Computed values

We ran r2SCAN on tetragonal TaCo<sub>2</sub>Ag in P4/mmm and found that its V/N is 13.3 Å^3/atom. We ran PBE on trigonal CuIr in P-3m1 and found that its V/N is 13.6 Å^3/atom. When rhombohedral ZrMoGe<sub>2</sub> in R-3m is calculated with PBE, the V/N is 18.7 Å^3/atom. When rhombohedral ZnGeN<sub>2</sub> in R-3m ((0001)-plane biaxial strain: +0.5%) is calculated with MACE-MPA-0 (machine-learned potential), the V/N is 10.2 Å^3/atom. Experiment gives unstrained ZnGeN2 (Pna21) a volume of 11.40 Å³/atom (diffraction). We ran PBEsol on trigonal Mg<sub>3</sub>Sb<sub>2</sub> in P-3m1 and found that its V/N is 25.8 Å^3/atom. In experiments on Mg3Sb2 (P-3m1), the volume is 26.18 Å³/atom (diffraction). We ran PBEsol on hexagonal HgZnS<sub>2</sub> in P6<sub>3</sub>mc and found that its V/N is 22.2 Å^3/atom. We ran PBE on body-centered cubic Sn and found that its V/N is 27.4 Å^3/atom. In the lab, Sn (I41/amd) shows a volume of 27.06 Å³/atom (298 K, diffraction). We ran PBEsol on orthorhombic BaSrPd<sub>4</sub>As<sub>4</sub> in Cmmm and found that its V/N is 20.0 Å^3/atom. When hexagonal Au<sub>2</sub>InSn in P-6m2 is calculated with PBEsol, the V/N is 22.1 Å^3/atom. We ran PBEsol on rhombohedral ScAlN<sub>2</sub> in R-3m and found that its V/N is 9.8 Å^3/atom. When rutile SnO<sub>2</sub> ((001)-plane biaxial strain: -0.5%) is calculated with rigid-ion Morse (force field), the V/N is 11.9 Å^3/atom. Experimentally, unstrained SnO2 (P42/mnm) has a volume of 11.92 Å³/atom (diffraction). We ran SCAN on NbIr3 in Pm-3m and found that its V/N is 14.3 Å^3/atom. In experiments on NbIr3 (Pm-3m), the volume is 14.75 Å³/atom (diffraction). We ran AM05 on monoclinic SrCaMg<sub>4</sub>Sb<sub>4</sub> in C2/m and found that its V/N is 29.2 Å^3/atom. We ran vdW-DF-cx on full-Heusler LiRhGa<sub>2</sub> and found that its V/N is 13.9 Å^3/atom. When it is measured, the volume is 13.55 Å³/atom (diffraction). When rock-salt SrSe in Fm-3m is calculated with PBEsol, the V/N is 29.8 Å^3/atom. In experiments on it, the volume is 30.23 Å³/atom (diffraction). When tetragonal AlBAs<sub>2</sub> in P-4m2 is calculated with MS2, the V/N is 18.0 Å^3/atom.